When SnGeO4 in P21/c (+1% biaxial strain in the (001) plane) is calculated with HSE06@PBE, the calculated direct gap Eg,dir is 2.732 eV.
We ran PBE0@PBE on Ga2TeSe in R3m (remark: doubtful: the step to a band edge, which was taken from another method's bands, may not hold here) and found that its calculated direct gap Eg,dir is 1.101 eV. In experiments on GaTe0.5Se0.5 (alloy, monoclinic, C2/m), the band gap is 1.8 eV (nanostructure, photoluminescence).
We ran DFT (PBEsol) on a sheet of MoSSe (+1.5% biaxial strain in its plane) and found that its calculated direct gap Eg,dir is 1.493 eV.
When cubic SnSi₃C₄ in P4̄3m (+1% biaxial strain in the (111) plane) is calculated with GW (G0W0@PBE), the calculated direct gap Eg,dir is 2.386 eV.
We ran DFT (PBE) on trigonal LaLuO₃ in P3m1 (-0.75% uniaxial strain along [11-20]) and found that its calculated direct gap Eg,dir is 4.302 eV. Experimentally, LaLuO3 (Pnma) has an optical gap of 5.6 eV (at an unstated temperature, on a single crystal).
When trigonal GaAlN₂ in P3m1 (+2% uniaxial strain along [0001], other dimensions held) is calculated with PBE+D3(BJ), the calculated direct gap Eg,dir is 2.649 eV.
We ran DFT (PBEsol) on orthorhombic PbF₂ in P2₁2₁2₁ (on the lattice of SnF2) and found that its calculated direct gap Eg,dir is 4.232 eV. Experimentally, unstrained PbF2 (CaF2 type, Fm-3m) has a band gap of 5.0 eV (approximate).
We ran GW (G0W0@PBE) on monoclinic InAlO₃ in Cc and found that its calculated direct gap Eg,dir is 4.186 eV.
We ran AM05 on orthorhombic Sc₅InN₆ in Cmmm (+2% biaxial strain in the (100) plane) and found that its calculated direct gap Eg,dir is 0.428 eV.
We ran PBE+D3(BJ) on monoclinic HfPtSe₄ in P2/m (remark: doubtful: the gap is so narrow that the bands may be crossed or inverted) and found that its calculated direct gap Eg,dir is 0.462 eV.
When monoclinic Al₆Ga₂P₇N in Cm (+1.5% shear strain between [001] and [010]) is calculated with HSE06@PBE, the calculated direct gap Eg,dir is 1.322 eV.
When a nanosheet of HfSe₂ is calculated with HSE06@PBE, the calculated direct gap Eg,dir is 2.400 eV.
We ran GW (G0W0@LDA) on rock-salt PbSe in Fm3̄m and found that its calculated direct gap Eg,dir is 0.515 eV. Experiment gives it a smallest direct gap of 0.29 eV (rocksalt, 300 K).
When BaPbHf2O6 in P4/mmm is calculated with TPSS, the calculated direct gap Eg,dir is 3.637 eV.
We ran GW (G0W0@PBEsol) on In5AlP6 in P-4m2 and found that its calculated direct gap Eg,dir is 1.514 eV.
When zinc-blende InP (+2.4% shear strain between [110] and [001]) is calculated with HSE03, the calculated direct gap Eg,dir is 1.227 eV. In experiments on unstrained InP (F-43m), the band gap is 1.35 eV (300 K).
When tetragonal ZrTiO₄ in P4/nbm is calculated with B3LYP, the calculated direct gap Eg,dir is 4.819 eV. Measurements on ZrTiO4 (alloy, Pbcn) find a band gap of 3.65 eV (diffuse reflectance at room temperature).
When orthorhombic ZrSi₃O₈ in Cmmm is calculated with B3LYP, the calculated direct gap Eg,dir is 5.119 eV.
When monoclinic In₅Ga₃Se₅S₃ in Pm (+1% biaxial strain in the (001) plane) is calculated with HSE06@PBE, the calculated direct gap Eg,dir is 1.174 eV.
When InScO3 in R3c (on the lattice of InGaO3) is calculated with DFT (PBE), the calculated direct gap Eg,dir is 3.465 eV.
When TiSn3S4Se4 in C2/m is calculated with DFT (r2SCAN), the calculated direct gap Eg,dir is 0.511 eV.
When monoclinic Nb₂O₅ in P2/m is calculated with PBE0@PBE, the calculated direct gap Eg,dir is 4.894 eV. Experimentally, Nb2O5 (orthorhombic, Pbam) has a band gap of 3.5 eV.
We ran B3LYP on rhombohedral NaLiClI in R3m (at 2 GPa) and found that its calculated direct gap Eg,dir is 4.805 eV.
We ran PBE+D3(BJ) on tetragonal Ge₂SiN₄ in I4̄2d and found that its calculated direct gap Eg,dir is 2.578 eV.